Simulation summary

Task: estimate the DFT-PBE result for CoNa₂O₄Sn in C2/m ((001)-plane biaxial strain: +1%).
Answer: V/N 12.0 Å³ per atom

When BiNbO4 (Pnna) is measured, the highest zone-centre phonon is 894 cm⁻¹ (powder, Raman scattering at room temperature).
Task: estimate the SevenNet-0 (machine-learned potential) result for BiNbO4 in P-4m2 (remark: without LO-TO splitting).
Answer: highest phonon wavenumber at q = 0 (without LO–TO splitting) 598 cm^-1

Q: What does DFT-PBE give for AlAsInP in P3m1 ((0001)-plane biaxial strain: -1.6%) (remark: without LO-TO splitting)?
A: The highest phonon wavenumber at q = 0 (without LO–TO splitting) is 381 cm^-1.

Q: What does PET-OMat-S (machine-learned potential) give for AuIn₃ in Pm-3n?
A: The single-crystal elastic constant C11 is 75.70 GPa, the single-crystal elastic constant C12 is 40.15 GPa and the single-crystal elastic constant C44 is -14.71 GPa.

Task: estimate the SevenNet-0 (machine-learned potential) result for GaInNSb in Pmn2₁ (remark: without LO-TO splitting).
Answer: highest phonon wavenumber at q = 0 (without LO–TO splitting) 514 cm^-1

Task: estimate the DFT-HSE06 result for AsO₇SbZn₂ in C2/m (with the lattice vectors of Zn₂VAsO₇).
Answer: computed bandgap 3.23 eV

Task: estimate the DFT-PBEsol result for KO₆ScSn₂ in P4/mmm (pressurized to 8 GPa).
Answer: computed bandgap 2.01 eV

When O2Sb (Pna21) at ambient pressure is measured, the volume is 12.81 Å³/atom (diffraction).
Task: estimate the DFT-PBE result for O₂Sb in Fm-3m (pressurized to 16 GPa).
Answer: V/N 11.9 Å³ per atom

Q: What does DFT-PBEsol give for CdZn2O3 in Cm (+2.25% shear strain between [100] and [010])?
A: The energy relative to the unstrained structure is 0.555 meV/atom and the shearing stress (τ) is 0.595 GPa.

Task: estimate the LAK result for As₄Mg₄RbY in P2/m.
Answer: directionally averaged hole effective mass (harmonic mean) 0.292 m₀

Task: estimate the MACE-MPA-0 (machine-learned potential) result for Cd2B2O5 in P-1.
Answer: E_form -2.01 eV atom⁻¹

Task: estimate the DFT-PBEsol result for C₂N₄Si in Cc.
Answer: computed minimum direct band gap 1.642 eV